Simulation summary

PBEsol predicts that InO₃Sc (R3̄c, no. 167) has a mean atomic volume of 12 Å³ per atom. MACE-MPA-0 (machine-learned potential) predicts that Sn2ZnS3 (P3m1) has a mean atomic volume of 30 Å³ per atom. PBE gives Cr₂RhTi₅ (I4/mcm, no. 140) a mean atomic volume of 15 Å³ per atom. PBE+D3(BJ) predicts that In2GaAl2As5 (R3m) has a mean atomic volume of 25 Å³ per atom. PET-OMat-S (machine-learned potential) predicts that α-Ga2O3 (R-3c) (-2% biaxial strain in the (0001) plane) has a mean atomic volume of 10 Å³ per atom. Measurements on unstrained Ga2O3 (C2/m) find a volume of 10.44 Å³/atom (273 K, diffraction). PBE predicts that fluorite-type In₂Pt has a mean atomic volume of 23 Å³ per atom. In the lab, it shows a volume of 21.48 Å³/atom (diffraction). PET-OMAD-S (machine-learned potential) predicts that HgZn3Te4 (P3m1) has a mean atomic volume of 30 Å³ per atom. PBE gives MnP-type PdSi (+0.8% biaxial strain in the (010) plane) a mean atomic volume of 15 Å³ per atom. In experiments on unstrained PdSi (Pnma), the volume is 14.51 Å³/atom (diffraction). r²SCAN gives CdLi₂Pb (Fm3̄m, no. 225) a mean atomic volume of 20 Å³ per atom. As measured, it has a volume of 18.71 Å³/atom (diffraction). WC predicts that ordered Hf₀.₄Ti₀.₆N (C2/m, no. 12) (-0.8% biaxial strain in the (001) plane) has a mean atomic volume of 10 Å³ per atom. PBE predicts that HfNb7C2N6 (Pmm2) has a mean atomic volume of 11 Å³ per atom. PBEsol gives tetragonal Si₂W (-3% uniaxial strain along [100]) a mean atomic volume of 13 Å³ per atom. Measurements on unstrained Si2W (I4/mmm) find a volume of 13.48 Å³/atom (diffraction). PBEsol predicts that AgTlSe (Pnma) has a mean atomic volume of 23 Å³ per atom. In the lab, it shows a volume of 25.11 Å³/atom (diffraction). PBEsol predicts that NbP (I4₁md, no. 109) (+1% biaxial strain in the (001) plane) has a mean atomic volume of 16 Å³ per atom. GFN1-xTB (tight binding) gives ordered W₀.₅Mo₀.₅S₂ (Pmma, no. 51) (at 4 GPa) a mean atomic volume of 16 Å³ per atom. r2SCAN+rVV10 gives N₃TaW₂ (P6̄m2, no. 187) a mean atomic volume of 10 Å³ per atom. MACE-MPA-0 (machine-learned potential) predicts that TaNb3N4 (R-3m) (at 3 GPa) has a mean atomic volume of 11 Å³ per atom. PET-MAD-S 1.6+D3(BJ) (machine-learned potential) gives BiSbSeTe₂ (Cm, no. 8) (-2.4% uniaxial strain along [100]) a mean atomic volume of 32 Å³ per atom. PET-OMat-S (machine-learned potential) predicts that ordered Cd₀.₁₂₅Zn₀.₈₇₅S₀.₇₅Te₀.₂₅ (P3m1, no. 156) has a mean atomic volume of 23 Å³ per atom. PBE predicts that Ag₄O₄PbSr (C2, no. 5) has a mean atomic volume of 19 Å³ per atom. PET-OMat-S (machine-learned potential) gives Ga3Al3N3As2P (P31m) (-3.6% biaxial strain in the (0001) plane) a mean atomic volume of 16 Å³ per atom. PBEsol gives CoFeMnNi₅ (Pmm2, no. 25) (+0.5% biaxial strain in the (001) plane) a mean atomic volume of 11 Å³ per atom. PBE+D4 gives beta-ClCu a mean atomic volume of 19 Å³ per atom. Experiment gives it a volume of 21.25 Å³/atom (diffraction). MACE-MPA-0 (machine-learned potential) predicts that Ba₂O₆SnTi (Amm2, no. 38) has a mean atomic volume of 14 Å³ per atom.